## AlMo [Cmmm], on the lattice of TiMo
GGA-PBEsol results
remark: doubtful
density of states within about 0.2 eV of the Fermi level: 0.666 states/eV per atom

## In1 N6 Sc4 Y1 [Pm]
GGA-PBEsol results
volume: 11.9 Å³ per atom

## Ge1 S8 Sn3, ultrathin sheet
HSE06 results
calculated smallest direct gap: 2.123 eV

## Al11 Cd1 [Amm2]
RPBE results
density of states within about 0.4 eV of the Fermi level: 0.389 states/eV per atom

## Ag5NiSn2 [Pm], +0.5% biaxial strain in the (100) plane
GGA-PBEsol results
volume: 17.2 Å³ per atom

## In2GaAlO6 [R3], +3% biaxial strain in the (0001) plane, other dimensions held
RPBE results
mean electron mass: 0.17 electron masses

## As1 Nb3 P2 [Imm2]
PET-OMat-S (machine-learned potential) results
lowest optical phonon at the zone centre (negative if imaginary): 62.78 cm⁻¹

## NiWO4 [P2/c], -1.5% biaxial strain in the (001) plane
r²SCAN results
volume: 10.5 Å³ per atom
expt.: unstrained NiWO4 (P2/c): volume 10.65 Å³/atom (diffraction)

## B1 SnC
LDA results
density of states within about 0.2 eV of the Fermi level: 0.413 states/eV per atom
mean Fermi velocity: 6.550 10⁵ m/s

## Ag1 Al1 Cd2 S4 [Pmn2_1]
GGA-PBEsol results
calculated smallest direct gap: 1.404 eV

## S1 Se3 Zr2, ultrathin sheet
HSE06 results
electron affinity: 5.03 eV

## TiO2(B) [C2/m]
PET-OMAD-S (machine-learned potential) results
energy relative to the Pbcn structure: -13.15 meV/atom

## Cd1 Ge2 O4 Sn1 [Cm]
LDA results
hole mass (harmonic mean over directions): 1.169 m_e

## ZrSnSSe3 [P3m1], +1% biaxial strain in the (0001) plane
PBE+D3(BJ) results
energy relative to the unstrained cell: 1.979 meV/atom
mean in-plane stress, positive in tension: 1.304 GPa

## Al2 Ba1 O6 Sn1 [P4/mmm]
r2SCAN+rVV10 results
remark: doubtful
density of states within about 0.2 eV of the Fermi level: 0.097 states/eV per atom

## LaPdRuSn2 [I-4m2], +0.8% uniaxial strain along [001]
GGA-PBE results
lattice constant a: 4.444 Å
lattice constant c: 11.56 Å
density: 8.490 g/cm³
mean distance to the nearest neighbour: 2.805 Å
shortest distance from La to its first shell of neighbours: 3.467 Å
longest distance from La to its first shell of neighbours: 3.646 Å